With DFT (PBEsol), we obtain for BeTe in F4̄3m (under an applied pressure of 0.5 GPa) an orientation-averaged phonon thermal conductivity at 300 K of 88.81 W/(m·K) and an average lattice thermal conductivity of the isotopically pure crystal at 300 K of 182.4 W/(m·K).
Calculations on cubic CdF₂ (under an applied pressure of 3 GPa) with PET-OMAD-S+D3(BJ) (machine-learned potential) yield an orientation-averaged phonon thermal conductivity at 300 K of 5.894 W/(m·K) and an average lattice thermal conductivity of the isotopically pure crystal at 300 K of 5.920 W/(m·K). Measurements on CdF2 (Fm-3m) at ambient pressure find a thermal conductivity of 4.4 W/(m K) (300 K, steady-state longitudinal heat flow).
Calculations on B₄AsN₃ in P4̄3m with DFT (PBEsol) yield an orientation-averaged phonon thermal conductivity at 300 K of 54.00 W/(m·K) and an average lattice thermal conductivity of the isotopically pure crystal at 300 K of 56.50 W/(m·K).
With PET-OMat-S (machine-learned potential), we obtain for BaMg₂Sb₂ in P3̄m1 (under an applied pressure of 4.5 GPa) an orientation-averaged phonon thermal conductivity at 300 K of 7.855 W/(m·K), a κ_lat ⊥ c at 300 K of 7.589 W/(m·K), a lattice thermal conductivity in the c direction at 300 K of 8.386 W/(m·K) and an average lattice thermal conductivity of the isotopically pure crystal at 300 K of 7.993 W/(m·K).